- Zn2GeO3 (space group P3m1, No. 156): SevenNet-0 (machine-learned potential) (remark: doubtful: it includes the strain energy of another functional's geometry) formation energy from the elements -1.22 eV per atom
- Zn2CdMgO4 (space group Pmm2, No. 25): MACE-MPA-0 (machine-learned potential) volume 13.3 Å^3/atom
- magnesium silicon diphosphide (space group Pna21, No. 33), cell parameters taken from MgSiAs2: DFT (PBEsol) lowest q = 0 optical phonon frequency ν_opt (minus sign if imaginary) 100.3 1/cm, ⟨ε∞⟩ 9.039, long-wavelength index of refraction (isotropic average) 3.006; vs expt.: unstrained MgSiP2 (I-42d): electronic permittivity 7.423 (single crystal, in the basal plane, ellipsometry)
- MoHfN (space group Pmn21, No. 31): PET-OMAD-S (machine-learned potential) volume 13.2 Å^3/atom
- barium indium niobate (space group Amm2, No. 38): revPBE me* 2.44 m0
- AlMo (space group P-6m2, No. 187): DFT (PBE) near-Fermi-level density of states (DOS, window half-width ≈ 0.2 eV) 0.636 states/eV per atom, mean Fermi speed 5.953 10⁵ m/s
- WTaC (space group P3m1, No. 156): PET-OMat-S (machine-learned potential) bulk elastic modulus 269 GPa
- CuAgCo2 (space group P2/m, No. 10): DFT (PBEsol) volume 12.3 Å^3/atom
- ScAgSe2 (space group I41/amd, No. 141): DFT (PBE) volume 22.7 Å^3/atom
- ZrSSe, 2D slab, cell parameters taken from SnSSe: RPBE (remark: doubtful) electron affinity (EA) 5.01 eV
- NbVSiN (space group R3m, No. 160), external pressure of 4.5 GPa: rSCAN near-Fermi-level density of states (DOS, window half-width ≈ 0.2 eV) 0.915 states/eV per atom, mean Fermi speed 3.037 10⁵ m/s
- MoWTaN3 (space group R3, No. 146), (0001) biaxial strain, ε = +3%: DFT (PBEsol) energy relative to the unstrained structure 37.74 meV per atom, mean in-plane stress σ∥ (positive = tensile) 18.96 GPa